{"formula": "ScTeSe", "sg": "Cmcm, No. 63", "xc": "r²SCAN+rVV10", "minimum plasma frequency over all directions [eV]": 1.19, "largest principal plasma frequency [eV]": 5.67, "unscreened plasma frequency along a [eV]": 1.19, "plasma energy along the b direction [eV]": 1.25, "ω_p,c [eV]": 5.67, "rms group velocity of electrons at the Fermi energy [10⁵ m/s]": 7.52}
{"formula": "AgGaTe2", "sg": "I-42d", "observed": "volume 29.51 Å³/atom (diffraction)", "xc": "DFT-r2SCAN", "average volume per atom [Å^3/atom]": 31}
{"formula": "ThW2O8", "sg": "C2/c", "xc": "DFT-HSE06", "calculated smallest valence-to-conduction band separation at the same k-point [eV]": 5.58, "calculated band gap with SOC [eV]": 5.40}
{"formula": "MgZr8", "sg": "Cmcm", "case": "(061) surface", "xc": "DFT-r2SCAN", "E_surf [J m-2]": 1.6}